Calculations on KLiCdO2 in C2/m with GGA-PBEsol yield a volume per atom of 15.1 A^3/atom. Calculations on D019 Fe3Ga (+1.6% biaxial strain in the (10-10) plane) with HSE (remark: doubtful) yield a volume per atom of 13.3 A^3/atom. In experiments on unstrained Fe3Ga (Pm-3m), the volume is 12.67 Å³/atom (diffraction). Calculations on germanium dioxide in Pa-3 with PET-OMAD-S (machine-learned potential) yield a volume per atom of 8.7 A^3/atom. As measured, GeO2 (P42/mnm) has a volume of 9.20 Å³/atom (diffraction). With LAK, we obtain for InAl3P3Bi in P3m1 a volume per atom of 25.1 A^3/atom. With DFT-LDA, we obtain for CsNaLiSb in R3m a volume per atom of 35.1 A^3/atom. With HSE, we obtain for Nb2PdSi2 in Immm a volume per atom of 15.1 A^3/atom. With DFT-LDA, we obtain for Ba2ScAgO4 in P4/mmm a volume per atom of 16.9 A^3/atom. With r²SCAN, we obtain for Pb2InO3F in P4/nmm a volume per atom of 16.1 A^3/atom.